Calculated properties

formula  symmetry  case  theory  result  experiment
Cs2AgBr4  Cmmm  non-spin-polarized  HSEsol  computed band gap 0.27 eV  -
NaPF6  R-3  -  DFT (PBE)  computed E_g (direct) 7.17 eV  -
V5F12  P312  -  r²SCAN+U  density ρ 3.92 g/cm3; decomposition energy (negative if stable) 33 meV/atom; N(E_F) 0.52 per eV per atom  -
GdBO3  Pnma  -  r²SCAN+rVV10  modulus of rigidity (G) 59 GPa; Young's modulus 155 GPa  -
Sc2Cu2In  P4/mbm  -  DFT (r2SCAN)  net magnetization 0.00 μ_B/atom  -
SrGeB2Se6  P32  -  DFT (PBEsol)  density ρ 5.02 g/cm3  -
NiCoMoO6  P312  -  r²SCAN+U  density ρ 5.66 g/cm3; decomposition energy (negative if stable) 161 meV/atom  -
Ta2Be3C4  P63/mmc  -  DFT (r2SCAN)  net magnetization 0.00 μ_B/atom  -
RbSiON  Iba2  -  DFT (r2SCAN)  net magnetization 0.00 μ_B/atom  -
SbBS3  P213  -  DFT (r2SCAN)  density ρ 2.54 g/cm3; decomposition energy (negative if stable) -21 meV/atom; cohesive energy (E_coh) 3.94 eV per atom  -
Li3B2O4F  P-1  -  DFT (r2SCAN)  volume 9.4 Å³ per atom  -
Au2InSn3  Pn-3m  -  DFT (r2SCAN)  modulus of rigidity (G) 13 GPa; Young's modulus 37 GPa  -
Li2B2H7(BH4)  P1  -  DFT (PBE)  computed E_g (direct) 6.13 eV  -
TlCuMnS2  Cccm  -  DFT (r2SCAN)  net magnetization 0.00 μ_B/atom  -
CsFeO2  Ima2  -  r²SCAN linear response  magnon bandwidth from linear-response theory 188 meV; Curie-Weiss temperature from linear response -1553 K; magnon velocity from linear response 61.4 km/s  -
SrPbLu2O6  R3  -  DFT (r2SCAN)  formation energy per atom -2.83 eV per atom  -
TbB3O6  R3  -  DFT (PBE)  modulus of rigidity (G) 90.6 GPa; Young's modulus 229 GPa  -
MnFeO2  P-3m1  -  r²SCAN+U+rVV10  net magnetization 0.00 μ_B/atom  -
Ba2NI  P-3m1  -  r²SCAN+rVV10  volume 30.6 Å³ per atom  -
Na2RuTaO6  P21/c  double counting: following, kelvin: 600  PBEsol+DMFT at 600 K, paramagnetic  DMFT spectral gap in the paramagnetic state 0.8 eV; largest long-time local moment (z component, paramagnetic DMFT) 2.3 Bohr magnetons; largest unscreened (instantaneous) local moment along one axis within DMFT 2.61 Bohr magnetons  -
MnThV2O8  I-4m2  -  r²SCAN+U  volume 13.6 Å³ per atom  -
CeSF  P4/nmm  -  DFT (PBE)  volume 18.4 Å³ per atom  volume = 18.45 Å³/atom (diffraction)
Ir3Ge7  Im-3m  non-spin-polarized  DFT (r2SCAN)  formation energy per atom -0.23 eV per atom  -
LaAgOSe  P4/nmm  -  r²SCAN+D4  density ρ 7.16 g/cm3  -